N3Sc2Y (space group C2/m, No. 12) / SevenNet-l3i5 (machine-learned potential) / mean atomic volume 13 Å³/atom
S4WZr (space group P-3m1, No. 164) / DFT-PBE / calculated band gap E_g 0.0 eV
A-Nd2O3 / SevenNet-0 (machine-learned potential) / mean atomic volume 16 Å³/atom; vs experiment: Nd2O3 (P321): volume 15.35 Å³/atom (diffraction)
BiFeO6PbTi (space group Imm2, No. 44), (100) in-plane biaxial strain of -1% / LAK / maximum site-projected spin moment 4.059 Bohr magnetons
ordered W0.75Mo0.25Se1.5Te0.5 (space group P3m1, No. 156), (0001) in-plane biaxial strain of -0.75% / PBE+D3(BJ) / mean atomic volume 21 Å³/atom
ordered Sc0.75Ga0.125Al0.125N (space group P3m1, No. 156) / DFT-PBE / electron effective mass m* 0.54 m₀
PbRuO4 (space group Cmmm) / vdW-DF-cx / net magnetization 0.0 μB per atom
CsLiN2Sn (space group P-4m2, No. 115), (001) in-plane biaxial strain of -0.5% / DFT-PBEsol / electron effective mass m* 0.21 m₀